DFT results

Crystal	Symmetry	System	Theory	Atomic volume [Å³/atom]	experimental value
CdPb$_{5}$Se$_{6}$	P$\bar{3}$m1	at 2 GPa	HSE06	27.2	-
CaBeO$_{2}$	I$\bar{4}$2d	+1% biaxial strain in the (001) plane	vdW-DF3-opt1	10.1	-
Ga$_{2}$Al$_{4}$AsBi$_{5}$	P3m1	-2% biaxial strain in the (11-20) plane	MACE-MPA-0 (machine-learned potential)	30.6	-
La (lanthanum)	Im$\bar{3}$m	-	PBEsol	34.7	La (Fm-3m): volume = 37.13 Å³/atom (diffraction)
BNH$_{5}$Br	Cmc2$_{1}$	-	r2SCAN+D3(BJ)	10.6	-
GeH$_{3}$Cl (chlorogermane)	Cmc2$_{1}$	-1% biaxial strain in the (001) plane	rVV10	15.3	-
CdCu$_{2}$O$_{4}$	I4$_{1}$/a	-1.5% biaxial strain in the (001) plane	r2SCAN	10.5	-
SnPb$_{4}$Se$_{2}$Te$_{3}$	R$\bar{3}$m	-	r2SCAN	32.2	-
ZnBe$_{3}$Te$_{3}$S	R3m	-	PET-OMAD-S+D3(BJ) (machine-learned potential)	20.6	-
FeGaO$_{3}$ (gallium ferrite)	P6$_{3}$/mmc	-	MACE-MPA-0 (machine-learned potential)	10.9	-
RuMnGdGe$_{2}$	I$\bar{4}$m2	+3% biaxial strain in the (001) plane	PBEsol	17.5	-
Ni$_{5}$PdPtMn	P4/mmm	-	TM	12.0	-